Simulation summary

crystal	space group	case	theory	result	measured
TiGe2O6	C2	-	DFT (r2SCAN)	ρ 3.55 g/cm3; energy above the lowest-energy combination of other phases 82 meV per atom; cohesive energy per atom 5.52 eV atom⁻¹	-
MgPdSn	P-62m	-	r²SCAN, from the optical spectrum	intraband plasma frequency 5.06 eV	-
tetragonal Ni1 Pd1 Zn2	P4/mmm, #123	-	DFT (r2SCAN)	electron-phonon resistivity at 300 K 4.6 μΩ·cm	-
orthorhombic Ba1 Hf2 O6 Sr1	Cmcm, #63	-	DFT (r2SCAN)	net magnetization 0.00 μ_B/atom	-
cubic In1 Ir1 Li2	F4̄3m, #216	-	DFT (PBEsol)	enthalpy of formation -0.25 eV atom⁻¹	-
Mg2RuZn	Fm-3m	-	DFT (r2SCAN)	solar absorptance αs (flat surface) 36 %; LSPR quality factor −ε′/ε″ (λ = 633 nm) 0.39; reflectance at 633 nm 56 %; visible light transmittance of a film 10 nm thick 33 %; variation of reflectance R with polarisation at 633 nm 0 points; ⟨ε2^inter⟩ (λ = 800–2500 nm) 34.4	-
Hf(TeO3)2	P3	-	DFT (LDA)	net magnetization 0.00 μ_B/atom	-
monoclinic O4 Sb1 Ta1	Cc, #9	-	DFT (PBEsol)	theoretical min. direct gap 2.65 eV	O4 Sb1 Ta1 (Pna21): band gap 3.7 eV (powder, diffuse reflectance)
orthorhombic Be4 Se5 Zn1	Imm2, #44	temperature: 300, bands: hse06, carriers: holes, doping: 19	derived from HSE06 and from r²SCAN's bands fitted to HSE06's (with spin-orbit coupling)	theoretical band gap with SOC 3.25 eV	-
orthorhombic HfNI (hafnium nitride iodide)	Pmmn, #59	-	r²SCAN+D4	theoretical min. direct gap 2.08 eV	-
Ir2ZrSi	P63/mmc	-	DFT (r2SCAN)	ρ 12.97 g/cm3; cohesive energy per atom 7.07 eV atom⁻¹; electronic DOS g(EF) 0.58 per eV per atom	-
trigonal SbSI (antimony sulfide iodide)	P3m1, #156	-	r²SCAN+D4	enthalpy of formation -0.28 eV atom⁻¹	SbSI (phase not stated): formation enthalpy -25.4 kcal/mol (vapour pressure measurement)